Computed values

AuGaTe₂ in I4̄2d, tetragonal (+2.4% uniaxial strain parallel to [110]) was studied in PBEsol, where its atomic volume equals 29.7 Å³/atom.
Within MN15-L, AlHNNa in P6₃mc, hexagonal is found to have a hole effective mass (harmonic mean over directions) of 1.391 mₑ.
BrCd₃I₂P in Pm, monoclinic (-0.75% uniaxial strain parallel to [010]) was studied in r2SCAN, where its a-axis lattice constant equals 7.235 Å, its unit cell dimension b equals 4.403 Å, its c-axis lattice parameter equals 7.790 Å, its density equals 4.699 g cm⁻³, its nearest-neighbor distance averaged over all atoms equals 2.636 Å and its shortest center-to-vertex distance in the Br coordination polyhedron equals 2.796 Å.
Within PBEsol, Sr₂GeO₄ (strontium orthogermanate) in I4/mmm, tetragonal (+1.5% equibiaxial strain in (001), other strain components zero) is found to have a ΔE vs. the undeformed cell of 4.518 meV per atom and an average in-plane stress (tensile positive) of 3.928 GPa.
Within HISS, Sr6S5 in C2/m (on the lattice of Ca6S5) is found to have a computed minimum direct energy gap of 0.561 eV.
Within HSE06, Na₂PRbS₄ in I4̄2m, tetragonal is found to have a computed minimum direct energy gap of 3.832 eV and a hole effective mass (harmonic mean over directions) of 1.568 mₑ.
CuTe₄V₂ in C2/m, monoclinic was studied in PBEsol, where its DOS near E_F (about ±0.2 eV) equals 0.677 states/eV per atom, its spin polarisation of the electronic states near the Fermi level equals 67.74 % and its largest local magnetic moment (spin contribution) equals 1.726 μB.
Within HSE06, Mn2B in I4/mcm is found to have an atomic volume of 8.3 Å³/atom. When it is measured, the volume is 9.29 Å³/atom (diffraction).
CsCl-type LiPd in Pm-3m (+2% biaxial strain in the (111) plane) was studied in TPSS, where its atomic volume equals 13.3 Å³/atom. In the lab, unstrained LiPd (Pm-3m) shows a volume of 13.19 Å³/atom (diffraction).
Within LDA, GeZn₂ in Fm3̄m, cubic (remark: without LO-TO splitting) is found to have a highest-frequency Γ mode without LO–TO splitting of 174 cm⁻¹.
MgPb₂SnTe₄ in P2/m, monoclinic was studied in PBEsol, where its atomic volume equals 31.0 Å³/atom.
AuBaO₂ in C2/m, monoclinic was studied in HSE06, where its computed E_g equals 2.81 eV.
Within Stillinger-Weber (force field), Cd₃HgSe₄TeZn in Cm, monoclinic is found to have an atomic volume of 27.9 Å³/atom.
Within HSE06, AlKTe₂ in I4̄2d, tetragonal is found to have a computed minimum direct energy gap of 2.968 eV.
Within r2SCAN+D4, Cd₅HgSe₃Te₃ in P3m1, trigonal is found to have an enthalpy of formation of -0.55 eV/atom.
Within PBEsol, Ge₂NiPd₂Ru in P4̄m2, tetragonal is found to have an atomic volume of 14.1 Å³/atom.